Simulation summary

Experiment gives ReO3 (Pm-3m) a volume of 13.02 Å³/atom (diffraction). According to PET-OMAD-S (machine-learned potential), cubic ReO3 has a volume per atom of 13.2 Å³/atom.

Measurements on Sc2Te3 (Fddd) find a volume of 29.41 Å³/atom (298 K, diffraction). At the vdW-DF level, Sc2Te3 [P21/m] shows a volume per atom of 32.4 Å³/atom.

At the GGA-PBEsol level, monoclinic Sn2Pb3MgS6 [C2/m] (at a pressure of 4 GPa) shows a volume per atom of 22.4 Å³/atom.

At the r2SCAN-L level, hexagonal AuHf4C2As [P-6m2] shows a volume per atom of 16.1 Å³/atom.

At the MS1 level, rhombohedral Zn3CaBa2O3S3 [R3] (-3% equibiaxial strain in (0001)) shows a volume per atom of 19.5 Å³/atom.

According to GAM, rhombohedral GaTa2C [R-3m] has a volume per atom of 14.2 Å³/atom.

According to EAM (force field), ZrPd2Ag [I4/mmm] has a volume per atom of 17.5 Å³/atom.

According to PET-OMAD-S (machine-learned potential), rhombohedral Al2PSb [R3m] (at a pressure of 4 GPa) has a volume per atom of 23.1 Å³/atom.